Calculated properties

Within MS2, rock-salt cadmium oxide (at the lattice parameters of CaO) is found to have an electronic DOS in a window of about ±0.2 eV centered on the Fermi energy of 0.268 states/eV per atom and a mean Fermi speed of 2.166 10⁵ m/s.

Fe3C in P6322 (-2.25% biaxial strain in the (0001) plane) was studied in MS0, where its electronic DOS in a window of about ±0.2 eV centered on the Fermi energy equals 0.633 states/eV per atom, its spin polarisation of the electronic states near the Fermi level equals -34.01 % and its highest spin moment of any atom equals 2.163 μ_B.

Within LDA, Ti₃MoPb₂ in No. 65 is found to have an electronic DOS in a window of about ±0.2 eV centered on the Fermi energy of 0.850 states/eV per atom.

Within PBEsol, Hf₂IrGe₂ in No. 127 is found to have an electronic DOS in a window of about ±0.2 eV centered on the Fermi energy of 0.459 states/eV per atom.

Mg₂Au₅P₂ in No. 123 was studied in HSE06, where its electronic DOS in a window of about ±0.2 eV centered on the Fermi energy equals 0.177 states/eV per atom.

MgHfPd₂ in No. 225 was studied in r2SCAN-L, where its electronic DOS in a window of about ±0.2 eV centered on the Fermi energy equals 0.589 states/eV per atom and its mean Fermi speed equals 5.937 10⁵ m/s.

CdPtSn in No. 216 was studied in SCAN+rVV10, where its electronic DOS in a window of about ±0.2 eV centered on the Fermi energy equals 0.376 states/eV per atom and its mean Fermi speed equals 11.11 10⁵ m/s.

Within PBEsol+SOC, VPt₇ in No. 225 (under 8 GPa pressure) is found to have an electronic DOS in a window of about ±0.2 eV centered on the Fermi energy of 1.310 states/eV per atom, a highest spin moment of any atom of 1.146 μ_B and a max. abs. orbital moment on a single atom of 0.056 μ_B.

Within PBEsol, Nb₄W₃Mo₂ in No. 164 is found to have an electronic DOS in a window of about ±0.2 eV centered on the Fermi energy of 0.545 states/eV per atom.

V₅Ru₃ in No. 123 (biaxially strained by +0.75% in the (001) plane) was studied in LDA, where its electronic DOS in a window of about ±0.2 eV centered on the Fermi energy equals 1.123 states/eV per atom.

Within PBEsol, Heusler MnCo₂Ge (biaxially strained by +1% in the (111) plane) is found to have an electronic DOS in a window of about ±0.2 eV centered on the Fermi energy of 0.326 states/eV per atom, a mean Fermi speed of 4.963 10⁵ m/s, a spin polarisation of the electronic states near the Fermi level of 96.90 %, a highest spin moment of any atom of 2.996 μ_B, a ΔE vs. the undeformed cell of 3.220 meV per atom and an average in-plane stress (tensile positive) of 4.470 GPa. Experiment gives unstrained MnCo2Ge (Fm-3m) an ordered moment of 3.25 μB (for Mn, XMCD).

Ca2LaPt2PdSn3 in Amm2 was studied in r2SCAN, where its electronic DOS in a window of about ±0.2 eV centered on the Fermi energy equals 0.468 states/eV per atom, its G_Hill equals 39.14 GPa, its Young's modulus E in the Hill approximation equals 102.2 GPa, its Poisson's ratio (Hill) equals 0.305, its aggregate compressional wave velocity VP equals 4.007 km/s and its S-wave velocity of the polycrystalline material equals 2.122 km/s.

C15 HfW₂ was studied in r2SCAN, where its electronic DOS in a window of about ±0.2 eV centered on the Fermi energy equals 0.366 states/eV per atom, its G_Hill equals 103.3 GPa, its Young's modulus E in the Hill approximation equals 270.3 GPa, its elastic stiffness c11 equals 353.7 GPa, its elastic stiffness c12 equals 175.9 GPa and its elastic stiffness c44 equals 114.2 GPa.

Within HISS, plutonium in No. 70 (biaxially strained by +3.6% in the (010) plane, cell otherwise fixed) (remark: doubtful: it relaxed to a cell whose proportions differ from the given one's by over 8%) is found to have an electronic DOS in a window of about ±0.2 eV centered on the Fermi energy of 0.345 states/eV per atom, a mean Fermi speed of 3.215 10⁵ m/s, a ΔE vs. the undeformed cell of 89.65 meV per atom and an average in-plane stress (tensile positive) of 21.31 GPa.

ZrNi₄In in No. 216 was studied in PBEsol+U, where its electronic DOS in a window of about ±0.2 eV centered on the Fermi energy equals 0.858 states/eV per atom.

Within HSE03, NbAgGe2 in P4/nmm is found to have an electronic DOS in a window of about ±0.2 eV centered on the Fermi energy of 0.299 states/eV per atom.